Calculated properties

SCAN predicts that an aluminum dopant on a silicon site in ordered Ge1.5Si1.5N4 (R3) (on 1 of 6 sublattice sites) (remark: doubtful) has a total magnetic moment per cell of 0.001 μ_B and a maximum local spin moment of 0.000 μ_B.
DFT-PBE predicts that orthorhombic PtSi (Pnma) has a length of lattice vector a of 5.657 Å, a cell parameter along the b axis of 3.636 Å, a lattice parameter c of 5.978 Å, a D_calc of 12.06 g cm⁻³, an average nearest-neighbour interatomic distance of 2.437 Å and a separation of the closest pair of atoms of 2.437 Å. Measurements on PtSi (Pnma) find a = 5.595, b = 3.603, c = 5.932 Å (diffraction, on the paper's own axes) and a density of 12.47 g/cm³ (orthorhombic).
MACE-MPA-0 (machine-learned potential) gives Ti2CoAl3 (P4mm) a formation energy from the elements of -0.33 eV/atom.
HSEsol gives Sc3CuS3Te2 (P-62m) a computed E_gap of 1.67 eV.